First-principles data

crystal, space group, case, theory, result, observed
KYS2, No. 166, -, PBEsol, V/N 25 A^3/atom, "volume = 25.54 Å³/atom (293 K, diffraction)"
tetragonal Mo2B, -, -, r2SCAN, V/N 12 A^3/atom, volume = 12.15 Å³/atom (diffraction)
ilmenite-type CaSnO3, -, +2.25% shear deformation between [1-100] and [11-20], HSE06, theoretical minimum direct band gap 4.991 eV; median optical transition energy 10.74 eV, -
CoAl2SO8, No. 65, +0.8% equibiaxial strain in (001), PBEsol, V/N 9 A^3/atom, -